Al4Cu2Co, thin (100)-oriented layer, about 12 Å thick (on the ordered crystal's own axes)
functional: HSE06
mean density of states in a window of roughly ±0.2 eV centred on EF: 0.320 states/eV per atom

UCuP2 (space group I4/mmm)
functional: PBEsol
length of lattice vector a: 3.722 Å
lattice parameter c: 18.19 Å
measured: a = 3.803 Å (tabulated in-plane U-U distance)